Simulation summary

* FLi₄O₄V (P-1): r²SCAN ρ 2.53 g/cc, formation energy with respect to competing phases 12 meV per atom, atomization energy per atom 4.99 eV/atom
* AgCs (P-43m): PBE formation energy 0.12 eV/atom
* Mn₅O₈V (P-1): r2SCAN+U (remark: the magnetic order is undecided) total magnetic moment per atom 0.14 Bohr magnetons per atom
* rubidium cadmium bromide (RbCdBr₃) (P6₃/mmc): G0W0 with the Bethe-Salpeter equation (from r2SCAN) calculated optical band gap (G0W0-BSE) 4.50 eV, lowest direct exciton energy (G0W0+BSE) 4.50 eV, calculated E_b of the optical-gap exciton 0.58 eV
* zinc-blende chromium monotelluride: r²SCAN formation energy -0.21 eV/atom
* spinel cobalt orthotitanate (Fd-3m): r2SCAN+U+rVV10 maximum local moment m_max 2.61 μB, μ_0M_s 0.94 T, lowest energy among non-FM spin configurations, referenced to FM 2 meV per magnetic atom; vs experiment: Co2TiO4 (alloy, Fd-3m): ordered moment = 2.11 μB (for Co, 1.6 K, neutron powder diffraction)
* AgCa₂Pd (Fm-3m): PBE ρ 5.12 g/cc, formation energy with respect to competing phases 12 meV per atom, atomization energy per atom 3.02 eV/atom, N(E_F) 0.43 per eV per atom
* CaNbO₆Ta₂ (Immm): r²SCAN V/N 12.1 Å³/atom
* Ba₂I₂Se (Pnma): r²SCAN total magnetic moment per atom 0.00 Bohr magnetons per atom
* Cd2SnO4 (Pbam): PBE calculated energy band gap 0.42 eV
* K9Mn2N6 (P-62m): r²SCAN V/N 26.1 Å³/atom
* high-pressure hexagonal lithium carbonate: HSE06 formation energy -1.90 eV/atom; vs experiment: Li2CO3 (C2/c): formation enthalpy = -1200 kJ/mol, or -2.1 eV/atom (thermochemical compilation)